* Ba4TiSn3Si12O36 in P312: DD-r2SCANH with spin-orbit coupling calculated energy gap 7.45 eV
* PaTaO₅ in C2/c, monoclinic: DD-r2SCANH with spin-orbit coupling calculated energy gap 4.98 eV
* osmium tetraphosphide in C222₁, orthorhombic: HSE06 hybrid DFT calculated energy gap 1.39 eV [expt.: OsP4 (r, CdP4 type, P21/c): band gap 0.4 eV (powder, 300 to 500 K, thermal gap, twice the resistivity activation energy, resistivity vs temperature)]
* Sb₂Se₂S in R-3m, rhombohedral, non-spin-polarized: HSE06+D3 calculated energy gap 0.11 eV [expt.: Sb2Se2S (alloy, Pnma): band gap 1.25 eV (nanostructure, optical absorption)]
* MgGaAlS4 in I-4: r2SCAN+rVV10 calculated energy gap 3.69 eV
* CuMn₃Cl₈ in C2/m, monoclinic: HSE06 hybrid DFT calculated energy gap 1.33 eV
* NaGaP in C2/m: HSE06 hybrid DFT calculated energy gap 1.07 eV
* BaCu₂O₂ in I4₁/amd, tetragonal: DD-r2SCANH with spin-orbit coupling calculated energy gap 2.93 eV
* Rb₂TeS₄ in P2₁/c, monoclinic: HSE06 hybrid DFT calculated energy gap 2.55 eV
* InSiTe₃ in P-31m, trigonal: DD-r2SCANH with spin-orbit coupling calculated energy gap 0.91 eV
* Zn₂Ge₃O₈ in P6₃mc, hexagonal: r2SCAN+U calculated energy gap 2.69 eV
* Lu₂ZrO₅ in Cmcm, orthorhombic: DD-RSH-CAM with spin-orbit coupling calculated energy gap 7.33 eV
* Sc₃IrAl₃Ge₂ in P-62m, hexagonal: r2SCAN meta-GGA calculated energy gap 0.00 eV
* AlB2-type tantalum diboride in P6/mmm, hexagonal: r2SCAN meta-GGA calculated energy gap 0.00 eV [expt.: band gap 0 eV (metallic, no gap)]
* CaGeN in P4/nmm, tetragonal: HSE06 hybrid DFT calculated energy gap 0.00 eV
* La₂AlTe in Cmcm, orthorhombic: r2SCAN+rVV10 calculated energy gap 0.00 eV
* InSiS₃ in P-31m, trigonal: HSE06 hybrid DFT calculated energy gap 2.56 eV
* silver tantalate in Pm-3m, cubic: r2SCAN meta-GGA calculated energy gap 2.38 eV
* Hg₅Pb in Pmmn, orthorhombic: r2SCAN+rVV10 calculated energy gap 0.00 eV
* BaMn₂Fe₄O₁₁ in P6₃/mmc, hexagonal: r2SCAN+U calculated energy gap 1.01 eV
* Ni₃O₂(BO₃) in Pbam, orthorhombic: r2SCAN+U calculated energy gap 0.00 eV
* β-indium monoselenide: optB86b-vdW calculated energy gap 0.29 eV [expt.: band gap 1.34 eV (12 K, photoluminescence)]
* Si₂Se in Cmcm, orthorhombic: HSE06+D3 calculated energy gap 0.41 eV
* K₃Ca(HPO₄)(PO₄) in Cm, monoclinic: HSE06+D3 calculated energy gap 6.98 eV